DFT results

[PET-OMAD-S (machine-learned potential)] PtTe (space group R-3m) (remark: doubtful: it includes the strain energy of another functional's geometry): formation energy = -0.29 eV per atom
[r2SCAN] ordered CdS0.5Se0.5 (space group P3m1), neutral Va_Se defect (site 2 of 2), 32-atom cell: mean outward shift of the defect site's first shell of neighbours = -0.243 Å, largest shift of a host atom = 0.566 Å
[r2SCAN] Y2ScAlN4 (space group R3m): computed widest gap near the Fermi level = 0.647 eV, computed gap between filled and empty levels = 0.647 eV
[PET-OMAD-S (machine-learned potential)] ordered Zr0.5Ti0.5Si (010) (space group Pmc21), 10.3 Å film: surface energy = 2.33 J/m²
[HSE06] Bi2Te3, two-dimensional crystal: computed band gap = 1.40 eV
[PBE] rutile VO2 (space group P42/mnm), (001) surface, 4.3 Å film: mean distance to the nearest neighbour = 1.817 Å, distance between the film's outermost nuclei = 2.766 Å, shortest distance between two atoms = 1.806 Å
[PBE] InAuSb2 (11-20) (space group R3m), 6.8 Å film: ionization potential = 4.23 eV
[optB88-vdW] alpha-LiGaO2 (11-20), 8.7 Å film: computed smallest direct gap = 2.644 eV [expt.: bulk LiGaO2 (Pna21): band gap 5.6 eV (powder, optical band gap)]
[PBE+D3(BJ)] Lu4Al3GaO12 (space group R3) (remark: doubtful: it includes the strain energy of another functional's geometry): formation energy = -3.05 eV per atom
[MACE-MPA-0 (machine-learned potential)] B2 AlRu (space group Pm-3m): formation energy = -0.67 eV per atom [expt.: formation enthalpy -120 kJ/mol, or -0.64 eV/atom]
[r2SCAN] D024 HfPd3 (0001) (space group P63/mmc), 16.3 Å film: work function = 4.89 eV
[r2SCAN] ordered CdSe0.2Te0.8 (010) (space group R3m), 9.3 Å film: electron affinity = 3.93 eV
[PBEsol] Ga3AlP2As2 (010) (space group Cm), 9.8 Å film: surface energy = 0.79 J/m²
[PBE+D3(BJ)] WMoS3Te (space group P3m1), N_S defect (site 2 of 3), under +3% of biaxial strain in the (0001) plane (on the ordered crystal's own axes), 1 in 12: lattice constant a = 3.327 Å, lattice constant c = 12.34 Å, mean distance from the doped site to its 3 nearest neighbours = 2.047 Å, change in volume per atom = -0.470 %
[HSE06@PBE] YCl3 (space group C2/m), two-dimensional crystal, 1 layer: electron affinity = 2.72 eV
[PBE+D3(BJ)] InGa3TeSe3 (space group P3m1), Sb_Se defect (site 2 of 3), 1 in 12 (remark: doubtful): net spin moment of the cell = 0.334 μB, largest spin moment on one atom = 0.079 μB